Computed values

When tetragonal F6 Mn1 Tl2 in P42/mmc, tetragonal is calculated with r2SCAN+U, the magnetic moment per atom is 0.00 μ_B/atom. We ran r²SCAN on filled skutterudite ThFe4P12 and found that its mass per unit volume is 5.83 g/cc, its energy above the convex hull of competing phases is -38 meV/atom and its cohesive energy is 4.44 eV per atom. We ran r2SCAN+U on Mn2O3 in C2/c and found that its maximum on-site magnetic moment is 3.35 μB and its energy change from FM to the most stable non-FM ordering is -30.1 meV per magnetic atom. In experiments on Mn2O3 (Pbca), the ordered moment is 4.2 μB (for Mn, 2 K, neutron powder diffraction). We ran r²SCAN on zinc-blende AlN and found that its volume is 10.4 Å^3/atom. Experimentally, AlN (P63mc) has a volume of 10.43 Å³/atom (diffraction). When Rh2Sb in Fm-3m is calculated with PBEsol, at 300 K with vibrations, the finite-temperature volume V at 300 K (DFT-PBEsol, vibrations included) is 17.81 Å^3/atom. In the lab, Rh2Sb (Pnma) shows a volume of 15.89 Å³/atom (diffraction). We ran r²SCAN on Dy2O3 in R-3c and found that its volume is 14.5 Å^3/atom. In experiments on Dy2O3 (Ia-3), the volume is 15.01 Å³/atom (diffraction). We ran r²SCAN on hexagonal B1 La1 Rh4 in P6/mmm, hexagonal (nonmagnetic calculation) and found that its mass per unit volume is 9.95 g/cc, its cohesive energy is 5.88 eV per atom and its DOS(E_F) is 0.997 per eV per atom. When hexagonal Au1 S2 Ta1 in P63/mmc, hexagonal is calculated with r²SCAN, the mass per unit volume is 9.89 g/cc, the energy above the convex hull of competing phases is -2 meV/atom, the cohesive energy is 5.22 eV per atom and the DOS(E_F) is 0.09 per eV per atom. We ran r2SCAN+rVV10 on monoclinic Na1 Pb1 Sb1 Te3 in Cm, monoclinic and found that its formation energy from the elements is -0.51 eV per atom. We ran r2SCAN+U on MnAs2O7 in R-3 (remark: the magnetic order is undecided) and found that its magnetic moment per atom is 0.30 μ_B/atom. We ran HSE06 on LiMnPd2O4 in Cccm and found that its maximum on-site magnetic moment is 3.21 μB and its magnetisation μ_0M is 0.00 T. We ran HSE06+D3 on rhombohedral Hf2 P1 Te2 in R-3m, rhombohedral and found that its volume is 22.9 Å^3/atom. We ran r2SCAN+rVV10 on KTi2VO6 in P-1 and found that its rigidity modulus is 27 GPa and its Young's modulus of elasticity is 72 GPa. When monoclinic Cl4 O1 Tl1 W1 in C2/m, monoclinic is calculated with a test of r2SCAN+U+rVV10's magnetic order (no splitting calculated), the HSE06 mean altermagnetic band splitting is 0.000 eV. When monoclinic La4 O7 Pd1 in C2/m, monoclinic is calculated with r2SCAN+rVV10, the mass per unit volume is 7.01 g/cc, the energy above the convex hull of competing phases is 3 meV/atom and the cohesive energy is 6.69 eV per atom. When tetragonal Cd1 Zr3 in I4/mmm, tetragonal is calculated with r²SCAN, the rigidity modulus is 44 GPa and the Young's modulus of elasticity is 115 GPa. We ran r²SCAN on LiMn4AsSe3 in Cm and found that its magnetic moment per atom is 0.00 μ_B/atom. We ran vdW-DF-cx on tetragonal Ag3 Se4 Ta1 in I-42m, tetragonal and found that its volume is 23.6 Å^3/atom. We ran r2SCAN+U+rVV10 on triclinic As1 Li1 Mn1 O5 in P-1, triclinic and found that its volume is 10.2 Å^3/atom. When orthorhombic I5 Sb1 Sr4 in Cmmm, orthorhombic is calculated with HSE06, the theoretical band gap is 2.16 eV. When hexagonal Eu2 I1 Os2 in P63/mmc, hexagonal is calculated with r2SCAN+rVV10, the formation energy from the elements is -0.61 eV per atom. We ran PBE on cubic Bi4 Ni5 Sc4 in P-43m, cubic and found that its magnetic moment per atom is 0.00 μ_B/atom. When orthorhombic La2 Mn3 O3 P3 Y1 in Pmmn, orthorhombic is calculated with r²SCAN, the formation energy from the elements is -2.22 eV per atom. We ran r2SCAN+U on tetragonal Ni2 O5 P1 in I41/amd, tetragonal and found that its formation energy from the elements is -1.75 eV per atom.